crystal, symmetry, system, method, remark, B_0 [GPa], observed
NiCu7, I4/mmm, -, MACE-MPA-0 (machine-learned potential), -, 137, -
infinite-layer SrCuO2, P4/mmm, -, optB88-vdW, -, 113, -
Ti4VC2N3, R3m, -, PET-OMat-S (machine-learned potential), -, 259, -
ordered Rb0.5K0.5BaSb, P-6m2, -, PBEsol, -, 24, -
CoPt6Sn, P4/mmm, -, PBEsol, -, 244, -
TiTaNiGa5, P4/mmm, in the unit cell of TiTaNiAl5, PBEsol, -, 128, -
ThSeF2, Pmmn, on the lattice of ThSF2, PBEsol, -, 154, -
Rh8AgAu, P2/m, -, r2SCAN, -, 235, -
C15 HfW2, Fd-3m, -, r2SCAN, -, 235, -
Mg2GeO4, Fd-3m, -, SevenNet-0 (machine-learned potential), -, 158, "bulk modulus 179 GPa (spinel, single crystal, 298 K, adiabatic)"
ordered CdSnS0.5Te1.5, P4/mmm, -, PBEsol, -, 55, -
HgSnSTe, P4/mmm, -, PET-MAD-S 1.6 (machine-learned potential), -, 51, -
Nb5W4Co, P4/mmm, -, SevenNet-l3i5 (machine-learned potential), not the ground state, 229, -
zinc-blende CdTe, F-43m, -, PBEsol, -, 42, "bulk modulus 42 GPa (zincblende, powder, high-pressure XRD)"
CaZn2O3, Immm, in the unit cell of SrZn2O3, HSE06, -, 103, -
Pd2Pt2Cu, Cmcm, -, EAM (force field), -, 225, -
NbCoCu4, F-43m, -, MACE-MPA-0 (machine-learned potential), -, 176, -
TaW2B4, Immm, -, PET-MAD-S 1.6 (machine-learned potential), -, 277, -
Fe12NiPd3, Pm-3m, -, PBEsol, -, 199, -
Cd3Se2Te, P-3m1, -, rev-vdW-DF2, -, 59, -
Ca5In, C2/m, -, PET-OMat-S (machine-learned potential), -, 19, -
AgTlTe2, I-42d, -, r2SCAN, -, 38, -
BaSrRhH5, Imm2, -, SevenNet-l3i5 (machine-learned potential), -, 40, -
face-centered cubic Rh, -, -, PBEsol, -, 297, bulk modulus 274.68 GPa
Mn2Al2Si, P-3m1, -, r2SCAN, -, 117, -
AsSeF, P6_3mc, -, PBEsol, -, 28, -
Sc5FeAg4, P4/mmm, -, PET-OMat-S (machine-learned potential), -, 84, -
hexagonal La2O3, P-3m1, -, PBEsol, -, 124, bulk modulus 113 GPa (A-type hexagonal)
W5Rh, P4/mmm, -, HSEsol, -, 331, -
TaSn2, Fddd, -, PBEsol, -, 115, -
ordered MgS0.25Se0.75, Pmm2, -, r2SCAN, -, 52, -
Ta2IrCo3Ni2, Cmmm, -, PBEsol, -, 272, -